Experimentally, bulk InN (wurtzite, P63mc) has a band gap of 0.69 eV (298 K). With PW91, we obtain for the (10-10) surface of wurtzite InN (slab thickness = 6.2 Å) a computed minimum vertical band gap of 0.601 eV.
With LDA, we obtain for the (11-20) surface of InGaAsSb (R3m) (slab thickness = 8.5 Å) a computed minimum vertical band gap of 0.806 eV.
Calculations on the (11-20) surface of CaCuP (P6_3/mmc) (slab thickness = 8.0 Å) with optB86b-vdW yield a computed minimum vertical band gap of 0.722 eV.
In experiments on bulk SiO2 (P42/mnm), the optical gap is 8.75 eV (single crystal, 290 K, optical absorption threshold). With HSE06@PBE, we obtain for the (010) surface of SiO2 (Pna2_1) (slab thickness = 10.6 Å) a computed minimum vertical band gap of 5.655 eV.
Calculations on a freestanding sheet of ZrSn2S6 (C2/m) (number of layers: 2) with HSE06@PBE yield a computed minimum vertical band gap of 2.309 eV.
Calculations on WMoS2Te2 (Cm) with PBE0@PBE yield a computed minimum vertical band gap of 2.364 eV.
Calculations on Sn4S7Se (Pm) with PBE+D3(BJ) yield a computed minimum vertical band gap of 1.316 eV.
With RPBE, we obtain for the (11-20) surface of BeGeAs2 (R3m) (slab thickness = 7.6 Å) a computed minimum vertical band gap of 0.615 eV.
With LDA, we obtain for a sheet of Mo2S3Se (Pmn21) (1 layer) a computed minimum vertical band gap of 1.686 eV.
Calculations on a freestanding sheet of PbSnO2 (Pmma) (1-layer-thick film) with vdW-DF-cx yield a computed minimum vertical band gap of 2.792 eV.
Calculations on the (010) surface of Ga3AlP2As2 (Cm) (slab thickness = 8.0 Å) with HSE06@PBE yield a computed minimum vertical band gap of 2.283 eV.
With HSE06@PBE, we obtain for a (0001)-oriented slab of Si3N4 (t ≈ 7 Å, outermost N atoms replaced with As) a computed minimum vertical band gap of 2.006 eV.